Calculated properties

Task: estimate the HSE06 result for CdLa₃O (Pm3̄m, cubic) (uniaxial strain ε = -1% along [110]) (remark: doubtful).
Answer: density of states within about 0.2 eV of the Fermi level 0.537 states/eV per atom

Q: What does PET-MAD-S 1.6 (machine-learned potential) give for Cs₃RbAu₂AsP (Pm, monoclinic)?
A: The bulk modulus is 18 GPa.

Task: estimate the LDA result for GaAl₅N₅Sb (P3m1, trigonal).
Answer: volume 12.6 Å³ per atom

Q: What does PBEsol+DMFT give for MgVI3Br (C2/m)?
A: The largest lasting moment of a d shell in the paramagnet is 3.020 μB and the largest instantaneous moment of a d shell is 3.114 μB.

Task: estimate the WC result for ordered ZnSe₀.₂₅Te₀.₇₅ (Cmmm, orthorhombic).
Answer: energy of formation -0.19 eV per atom

Q: What does r2SCAN give for HfZr₅Rh₄Cu₂ (I4mm, tetragonal) ((110) biaxial strain, ε = +4.5%)?
A: The density of states within about 0.4 eV of the Fermi level is 0.838 states/eV per atom, the energy relative to the unstrained cell is 22.15 meV/atom and the mean in-plane stress, positive in tension is 4.694 GPa.

Task: estimate the r2SCAN result for ZnRh₂Pt (I4/mmm, tetragonal).
Answer: density 13.83 g/cm³, mean distance to the nearest neighbour 2.693 Å, lattice constant a 3.861 Å, lattice constant c 7.513 Å and mean distance from the Zn site to its 12 nearest neighbours 2.706 Å

Task: estimate the PBEsol result for PtRh3 (Cmmm).
Answer: density of states within about 0.2 eV of the Fermi level 1.466 states/eV per atom, mean Fermi velocity 4.158 10⁵ m/s, Drude plasma energy (mean over directions) 8.924 eV and resistivity times mean free path, ρλ (mean over directions) 3.560 10⁻¹⁶ Ω m²

When unstrained Nb2O5 (C2/m) is measured, the volume is 14.64 Å³/atom (diffraction).
Task: estimate the LDA result for R-Nb₂O₅ (uniaxial strain ε = -2% along [010]).
Answer: volume 13.9 Å³ per atom

Q: What does MACE-MPA-0 (machine-learned potential) give for Al₃Y₂GaN₆ (P6̄m2, hexagonal) (remark: without LO-TO splitting)?
A: The top optical phonon is 698 cm⁻¹.

Q: What does HSE06 give for SrGa₂Ge₂ (P3̄m1, trigonal)?
A: The lowest optical phonon at the zone centre (negative if imaginary) is 18.47 cm⁻¹.

Task: estimate the CHGNet 0.3.0 (machine-learned potential) result for MgIn₂SnAs₄ (I4̄2m, tetragonal) ((001) biaxial strain, ε = +1%) (remark: without LO-TO splitting).
Answer: top optical phonon 207 cm⁻¹

Q: What does r2SCAN give for L12 CrPd₃ (Pm3̄m, cubic) (remark: not the ground state)?
A: The density is 10.46 g/cm³, the mean distance to the nearest neighbour is 2.752 Å, the lattice constant a is 3.892 Å and the mean distance from the Pd site to its 12 nearest neighbours is 2.752 Å.

Task: estimate the r2SCAN result for LaPdAl (P6̄m2, hexagonal).
Answer: density of states within about 0.2 eV of the Fermi level 0.764 states/eV per atom, mean Fermi velocity 4.551 10⁵ m/s, Drude plasma energy (mean over directions) 4.532 eV, Drude plasma energy (in the basal plane) 4.737 eV, Drude plasma energy (along c) 4.089 eV and resistivity times mean free path, ρλ (mean over directions) 12.69 10⁻¹⁶ Ω m²

Task: estimate the r2SCAN result for HgCd₃Se₂Te₂ (Amm2, orthorhombic).
Answer: mean electron mass 0.05 electron masses

Q: What does HSE06 give for AgZnAsO₄ (I4̄, tetragonal)?
A: The calculated smallest direct gap is 3.407 eV.

Task: estimate the r²SCAN+rVV10 result for Sr2GaTaO6 (I4/m).
Answer: calculated band gap 4.57 eV

Q: What does GFN1-xTB (tight binding) give for Ag₂CdI₄ (P4̄2m, tetragonal)?
A: The hole mass (harmonic mean over directions) is 0.967 m_e, the shear modulus (Hill average) is 6.04 GPa, the Young's modulus (Hill average) is 15.73 GPa, the elastic constant C11 is 17.71 GPa and the elastic constant C12 is 9.75 GPa.

Task: estimate the r²SCAN+SOC result for Ga₅N₄P (R3m, rhombohedral).
Answer: energy of formation -0.44 eV per atom

Task: estimate the rMS-RPBEl result for NiAu (P4/nmm, tetragonal) (under 6 GPa).
Answer: net moment 0.30 μB per atom

Task: estimate the PET-OMAD-S (machine-learned potential) result for Mo₃IrRuAl₃ (P3m1, trigonal).
Answer: elastic constant C44 67.23 GPa, Poisson's ratio (Hill average) 0.326, longitudinal speed of sound in a polycrystal 5.876 km/s, transverse speed of sound in a polycrystal 2.989 km/s and elastic Debye temperature 401.2 K

Q: What does rev-vdW-DF2 give for K₂ThI₂Br₄ (C2/m, monoclinic) (remark: doubtful)?
A: The hole mass (harmonic mean over directions) is 0.875 m_e.

Q: What does PBEsol give for CoAg₂Cu (P4/mmm, tetragonal)?
A: The net moment is 0.43 μB per atom.

Q: What does rVV10 give for Zr2Se3Te (P3m1)?
A: The density of states within about 0.2 eV of the Fermi level is 0.220 states/eV per atom, the shear modulus (Hill average) is 20.40 GPa, the Young's modulus (Hill average) is 50.77 GPa, the elastic constant C11 is 89.91 GPa, the elastic constant C12 is 20.54 GPa and the elastic constant C13 is 13.06 GPa.

Q: What does MACE-MPA-0 (machine-learned potential) give for Ru₂Ga₃ (I4/mmm, tetragonal) (uniaxial strain ε = +0.75% along [100])?
A: The volume is 14.3 Å³ per atom.

Q: What does MACE-MPA-0+D3(BJ) (machine-learned potential) give for Sc₂GeS₄ (R3̄m, rhombohedral) (remark: without LO-TO splitting)?
A: The top optical phonon is 346 cm⁻¹.

Task: estimate the r²SCAN+D3(BJ)-ATM result for BaGa₂As₂O₇ (R32, rhombohedral) (remark: doubtful: it includes the strain energy of another functional's geometry).
Answer: energy of formation -2.04 eV per atom

Task: estimate the r²SCAN+SOC result for Sr₃PBr₃ (Pm3̄m, cubic).
Answer: volume 34.0 Å³ per atom

Q: What does HSE06 give for ScZr₂N₃ (C2/m, monoclinic)?
A: The calculated band gap is 0.00 eV.

Task: estimate the r2SCAN result for CdPbGeO₄ (Pmc2₁, orthorhombic) (+1.6% (100) biaxial strain, out-of-plane dimension fixed).
Answer: density of states within about 0.4 eV of the Fermi level 0.107 states/eV per atom, energy relative to the unstrained cell 3.616 meV/atom and mean in-plane stress, positive in tension 2.504 GPa

Q: What does vdW-DF2 give for NaGaSbH (P3m1, trigonal)?
A: The hole mass (harmonic mean over directions) is 0.069 m_e.

Task: estimate the r2SCAN result for W₄NbMo₃ (Cm, monoclinic).
Answer: mean distance from Mo to its 8 nearest neighbours 2.749 Å and mean distance from Nb to its 8 nearest neighbours 2.757 Å